Computed values

With r2SCAN, we obtain for Si2BAs(001) in I-42d (BAs termination above 2 Si) a work function of 5.26 eV.
Calculations on Sm_{Mo} in Al2MoO6 in P42/mnm with r2SCAN with HSE06 band edges (remark: further charges may be stable; 4f levels left out) yield a transition level above valence band (-2/-3) of 1.10 eV and a transition level below conduction band (-2/-3) of 1.11 eV.
With r2SCAN, we obtain for Pd5Te(001) in C2/m (a half layer of Te termination above Pd) an outer atoms move out from slab middle (Te) of -0.29 Å.
Calculations on Bi vacancy in BiSbS3 in Pnma with r2SCAN+rVV10 with HSE06 band edges yield a transition level above valence band (+3/+1) of 0.38 eV, a transition level below conduction band (+3/+1) of 1.48 eV, a transition level above valence band (+1/-3) of 0.83 eV and a transition level below conduction band (+1/-3) of 1.02 eV.
Calculations on the (20-25) surface of ilmenite-type CuVO3 in R-3 (ending in 2 O over Cu) with r2SCAN yield a surface energy of 0.63 J/m2.
With r2SCAN, we obtain for ZrCuSiAs-type LaMnAsO(101) (La termination above MnO) an outer atoms move out from slab middle (La) of -0.21 Å.
Calculations on the (0001) surface of Ba3SrTa2O9 in P-3m1 (ending in half a plane of Sr over Ba, from the bulk band edges) with r2SCAN yield an electron affinity of -1.20 eV.
With r2SCAN+rVV10 with HSE06 band edges, we obtain for Se_{i} in BaIn2Se4 in Fddd (in the growth that favours it most) a formation energy with Fermi level at valence band top (charge +2) of -0.20 eV, a formation energy with Fermi level at valence band top (charge +1) of 0.13 eV, a formation energy with Fermi level at valence band top (charge 0) of 0.63 eV, a formation energy with Fermi level at valence band top (charge -1) of 2.63 eV and a formation energy with Fermi level at valence band top (charge -2) of 4.10 eV.
Calculations on Hf2Ru3Sb2(10-11) in R3m (Sb termination above Ru, Hf, Ru, Sb and Ru, from the bulk band edges) with r2SCAN yield an electron affinity of 3.51 eV.
With r2SCAN with HSE06 band edges, we obtain for C_{O} in wollastonite (CaSiO3) in P-1 (site 2i at 0.27 0.32 0.28, in the growth that favours it most) a formation energy with Fermi level in mid gap of 3.85 eV.
With r2SCAN, we obtain for the (Si_{Al}–Ca_{Al}) defect complex in wurtzite AlN a binding energy (positive if they attract) (Ca_Al(+1) + Si_Al(+1) → Ca_Al–Si_Al(+2)) of -0.08 eV, a binding energy (positive if they attract) (Ca_Al(0) + Si_Al(+1) → Ca_Al–Si_Al(+1)) of 0.35 eV and a binding energy (positive if they attract) (Ca_Al(-1) + Si_Al(+1) → Ca_Al–Si_Al(0)) of 0.69 eV.
With r2SCAN, we obtain for the (101) surface of Mn3Al5 in I4/mmm (ending in half a plane of Mn over Al) a tensile surface stress averaged over directions of 0.9 N/m.
With HSE06, we obtain for the (11-24) surface of NaBeAs in P63/mmc (ending in NaBeAs over NaBeAs, from the bulk band edges) an electron affinity of 2.76 eV.
When MoS2 (P63/mmc) is measured, the volume is 17.86 Å³/atom (diffraction). Calculations on molybdenite (MoS2) in P63/mmc with r2SCAN+rVV10 yield a volume of 18.2 Å³/atom.
Calculations on Vac_{P} in In3AlP4 in P-43m with r2SCAN with HSE06 band edges (remark: further charges may be stable) yield a transition level above valence band (+3/+1) of 0.22 eV, a transition level below conduction band (+3/+1) of 1.78 eV, a transition level above valence band (+1/-1) of 1.24 eV and a transition level below conduction band (+1/-1) of 0.77 eV.
With r2SCAN, we obtain for a random alloy of Sr0.743Ba0.257O2 in I4/mmm a mixing energy of 7.2 meV/atom, an interaction parameter of 0.114 eV per shared site, a density of 4.89 g/cm³ and a volume above Vegard's law of 2.7 %.
Calculations on Be_{B} in Mg2(BO3)F in Pnma with r2SCAN with HSE06 band edges yield a zero phonon line (electron capture at charge 0) of 4.68 eV, a relaxation energy (electron capture at charge 0) of 1.36 eV, a mean phonon energy (electron capture at charge 0) of 81 meV, a lower bound on the Huang Rhys factor (electron capture at charge 0) of 16.7, a classical barrier to nonradiative capture (electron capture at charge 0) of 2.04 eV and an emission peak if radiative (electron capture at charge 0) of 3.32 eV.
Calculations on the (Sc_{Ga}–Ca_{Ga}) defect complex in hexagonal GaN with r2SCAN yield a lowest energy found relative to the nearest pair (charge -1, 4.5 Å apart) of 0.01 eV.
With r2SCAN with HSE06 band edges, we obtain for Mg_{Ga} in CaGa2S4 in Fddd (site 32h at 0.09 0.3 0.25) (remark: further charges may be stable) a zero phonon line (electron capture at charge 0) of 3.30 eV, a relaxation energy (electron capture at charge 0) of 0.63 eV, a mean phonon energy (electron capture at charge 0) of 33 meV, a lower bound on the Huang Rhys factor (electron capture at charge 0) of 19.2, a classical barrier to nonradiative capture (electron capture at charge 0) of 2.82 eV and an emission peak if radiative (electron capture at charge 0) of 2.67 eV.
Calculations on Mg on Ga's site in InGa7As8 in F-43m (site 4b at 0.5 0.5 0.5, in the growth that favours it most) with r2SCAN with HSE06 band edges yield a formation energy with Fermi level in mid gap of 0.33 eV.
Calculations on Pr2Co2I(10-10) in P63/mmc (Co2I termination above 4 Pr) with r2SCAN+rVV10 yield a work function of 3.43 eV.
With r2SCAN+rVV10 with HSE06 band edges, we obtain for S_{i} in Cd2SeS in P-4m2 a unpaired electrons (charge +1) of 1 and a unpaired electrons (charge 0) of 0.00.
With HSE06, we obtain for interstitial Sb in Sb2O3 in Pccn a transition level above valence band (+3/+1) of 1.95 eV, a transition level below conduction band (+3/+1) of 1.24 eV, a transition level above valence band (+1/-3) of 2.16 eV and a transition level below conduction band (+1/-3) of 1.03 eV.
With r2SCAN+rVV10, we obtain for CdSnAs2(100) in P-4m2 (CdAs termination above SnAs) a work function of 5.22 eV.